Simulation summary

## ReSTe (space group R3m)
r2SCAN+rVV10 results
remark: without LO-TO splitting
ω_max(Γ): 381 cm⁻¹

## Fe3Co3Pt2 (space group Pmmm), +2.25% uniaxial strain along [100]
GGA-PBEsol results
d_max from Pt to its first coordination shell: 2.605 Å

## B₃N₂P (space group P-6m2)
GFN1-xTB (tight binding) results
remark: doubtful: it relaxed to a cell whose proportions differ from the given one's by over 8%
direction-averaged hole mass mh (harmonic mean): 0.163 m_e

## SrTiO3 (space group Amm2), at 3 GPa
GGA-PBEsol results
remark: without LO-TO splitting
ω_max(Γ): 553 cm⁻¹
experiment: SrTiO3 (cubic perovskite, Pm-3m) at ambient pressure: highest zone-centre phonon = 544 cm⁻¹ (single crystal, 300 K, infrared ellipsometry)

## VZrTiN₃ (space group P3m1)
PET-OMat-S (machine-learned potential) results
elastic stiffness c44: 165.3 GPa
polycrystalline Poisson's ratio ν (Hill average): 0.280
speed of sound (longitudinal, polycrystalline): 8.098 km/s
transverse sound velocity vt of the polycrystalline aggregate: 4.480 km/s
θD^el: 685.5 K

## Li8SnO6 (space group P63cm)
GGA-PBEsol results
direction-averaged hole mass mh (harmonic mean): 2.011 m_e
G_Hill: 43.15 GPa
E_VRH: 108.4 GPa
elastic stiffness c11: 126.1 GPa
elastic stiffness c12: 55.48 GPa

## Si₂GeSn (space group P-6m2)
GFN1-xTB (tight binding) results
average volume per atom: 24.6 Å3/atom

## W₃MoS₃Se₅ (space group P3m1), (0001) in-plane biaxial strain of -1.2%
PBE+D3(BJ) results
unit-cell parameter a: 3.191 Å
lattice parameter c: 25.19 Å
ρ: 8.512 g/cm^3
average distance from each atom to its closest neighbor: 2.464 Å
minimum first-shell coordination distance d_min of S: 2.408 Å
d_max from S to its first coordination shell: 2.408 Å

## Sn₄ZnS₅ (space group I4/mmm)
r2SCAN meta-GGA results
enthalpy of formation: -0.46 eV per atom

## Heusler LiPd₂Ge (space group Fm-3m)
r2SCAN meta-GGA results
bulk modulus B0: 135 GPa

## Ca₂TiCoO₆ (space group P4/mmm)
PET-OMat-S (machine-learned potential) results
bulk modulus B0: 153 GPa

## BiSbSeTe₂, two-dimensional crystal, -1.5% equibiaxial in-plane strain
GGA-PBEsol results
average distance from each atom to its closest neighbor: 2.983 Å
height difference Δz between the highest and lowest atoms: 7.231 Å
minimum first-shell coordination distance d_min of Te: 2.959 Å
d_max from Te to its first coordination shell: 3.008 Å

## CaAg₂GeO₄ (space group I-42m), +0.8% strain applied along the [100] axis
PBE0@PBE results
computed lowest direct bandgap: 2.689 eV

## ZrHfSi₄ (space group F222)
GGA-PBE results
average volume per atom: 16.5 Å3/atom

## Sn₂S₃Se, two-dimensional crystal
rSCAN results
remark: doubtful
VBM depth below vacuum: 6.59 eV

## calcium ferrite-type NaMn₂O₄
PBE+U results
total magnetic moment per atom: 1.00 μB per atom

## Pb₂Sc₂Se₅ (space group P-3m1)
GW (G₀W₀@PBEsol) results
computed energy band gap: 0.73 eV

## tetragonal NaNbO3 (space group P4/mbm), +2% biaxial strain in the (110) plane
revPBE results
computed lowest direct bandgap: 1.774 eV
experiment: unstrained NaNbO3 (Pbcm): smallest direct gap = 4.45 eV (295 K, spectroscopic ellipsometry)

## HfZrTiN₃ (space group C2/m), (001) in-plane biaxial strain of +1%
GGA-PBEsol results
average volume per atom: 11.0 Å3/atom

## HfSnO₄ (space group Cmmm), (001) in-plane biaxial strain of +1%
PET-OMat-S (machine-learned potential) results
E_strained − E_unstrained: 2.403 meV atom⁻¹
average in-plane stress (σxx + σyy)/2 (tensile > 0): 2.991 GPa

## GaAlN₂ (space group P3m1)
GGA-PBEsol results
remark: without LO-TO splitting
ω_max(Γ): 700 cm⁻¹

## rock-salt lithium chloride (space group Fm-3m), -1.6% strain applied along the [001] axis
GGA-PBEsol results
ρ: 2.190 g/cm^3
average distance from each atom to its closest neighbor: 2.490 Å
minimum first-shell coordination distance d_min of Cl: 2.490 Å
d_max from Cl to its first coordination shell: 2.541 Å
mean transverse strain ε_trans: 0.407 %
experiment: unstrained LiCl (rock-salt, Fm-3m): density = 2.068 g/cm³ (298 K)

## TiSnS₂Se₂ (space group Pm)
DFT-LDA results
remark: doubtful: it includes the strain energy of another functional's geometry
enthalpy of formation: -0.79 eV per atom

## MnHgTe₂ (space group R3m)
GGA-PBEsol results
remark: not the ground state
average volume per atom: 32.2 Å3/atom